Experiment gives Co (cubic close-packed (fcc), nanocrystalline, Fm-3m) an ordered moment of 1.8 μB (film, 21.6 nm, for Co, 300 K, SQUID magnetometry). r2SCAN gives fcc cobalt a density of electronic states g(E) within roughly 0.2 eV on either side of the Fermi level of 0.661 states/eV per atom, an average electron speed at the Fermi level of 5.395 10⁵ m/s, an electron spin polarization in an energy window around E$_F$ of -61.03 % and a largest on-site spin moment of 1.943 Bohr magnetons.
optB86b-vdW gives CuO (space group P42/mmc) a density of electronic states g(E) within roughly 0.2 eV on either side of the Fermi level of 0.560 states/eV per atom and an average electron speed at the Fermi level of 2.945 10⁵ m/s.
r2SCAN predicts that the (10-10) surface of Hf2ZrCN2 (space group P-3m1) (8.4 Å film) has a density of electronic states g(E) within roughly 0.2 eV on either side of the Fermi level of 0.315 states/eV per atom.
optB86b-vdW gives WMo$_2$ (space group Fmmm) a density of electronic states g(E) within roughly 0.2 eV on either side of the Fermi level of 0.580 states/eV per atom and an average electron speed at the Fermi level of 7.345 10⁵ m/s.
LDA predicts that the ordered Zr$_{0.5}$Ti$_{0.5}$Si$_2$ (010) surface (space group Amm2) (5.4 Å film) has a density of electronic states g(E) within roughly 0.2 eV on either side of the Fermi level of 0.830 states/eV per atom.
r2SCAN gives the Li$_2$F (11$\bar{2}$0) surface (space group P$\bar{3}$m1) (7.2 Å film) a density of electronic states g(E) within roughly 0.2 eV on either side of the Fermi level of 0.192 states/eV per atom.
PBEsol gives the HfTaNbC$_3$ (11$\bar{2}$0) surface (space group P3m1) (6.4 Å film) a density of electronic states g(E) within roughly 0.2 eV on either side of the Fermi level of 0.409 states/eV per atom.
LDA predicts that the (110) surface of IrNi2Cu (space group Pmmm) (4.2 Å film) has a density of electronic states g(E) within roughly 0.2 eV on either side of the Fermi level of 1.636 states/eV per atom, an electron spin polarization in an energy window around E$_F$ of -16.53 % and a largest on-site spin moment of 0.473 Bohr magnetons.